Compound & Symmetry & System & Functional & Remark & Result & observed \\
\hline
HfW3C2 & P6_3/mmc & - & PET-OMAD-S (machine-learned potential) & - & frequency of the lowest Γ-point optical mode (negative values denote imaginary frequencies) 18.33 1/cm & - \\
Ga2AlBAs4 & Pm & at 3 GPa & GLLB-SC & - & computed minimum vertical band gap 1.090 eV & - \\
ordered Sn0.1Si0.4Ge0.5 & I-4m2 & -2.4% biaxial strain in the (001) plane & GFN1-xTB (tight binding) & - & E_strain 9.480 meV atom⁻¹; mean in-plane stress σ∥ (positive = tensile) -2.701 GPa & - \\
Ta2O5 (tantalum pentoxide) & Cmmm & -1.5% uniaxial strain along [010] & DFT-PBEsol & doubtful & electron effective mass 0.39 m_e & - \\
ordered Ga0.5Al0.5As0.5Sb0.5 & P3m1 & - & DFT-PBEsol & without LO-TO splitting & highest optical phonon frequency at Γ 354 1/cm & - \\
SiC & Imm2 & - & MACE-MPA-0 (machine-learned potential) & doubtful: it relaxed to a cell whose proportions differ from the given one's by over 8% & volume 11.0 A^3/atom & SiC (24-layer polytype, R3m): volume = 10.37 Å³/atom (diffraction) \\
HfSSe & - & sheet & DFT-PBEsol & - & VBM depth below vacuum 5.75 eV & - \\
BaIn2SnO6 & P4/mmm & - & DFT-PBEsol & - & N(E) within ~0.2 eV of EF 0.905 states/eV per atom & - \\
SiO2 (silica) & I4_1/amd & - & HSE06@PBE & - & computed minimum vertical band gap 8.566 eV & SiO2 (P42/mnm): optical gap = 8.75 eV (single crystal, 290 K, optical absorption threshold) \\
NbMoN2 & P3m1 & on the lattice of HfMoN2 & DFT-PBE & - & N(E) within ~0.4 eV of EF 0.421 states/eV per atom & - \\
Pb2Si2CGe3 & Cmm2 & on the lattice of Sn2Si2CGe3 & DFT-PBEsol & - & N(E) within ~0.4 eV of EF 0.080 states/eV per atom & - \\
Pt2Si3 & P6_3/mmc & +2% uniaxial strain along [1-100] & LAK & - & N(E) within ~0.2 eV of EF 0.252 states/eV per atom & - \\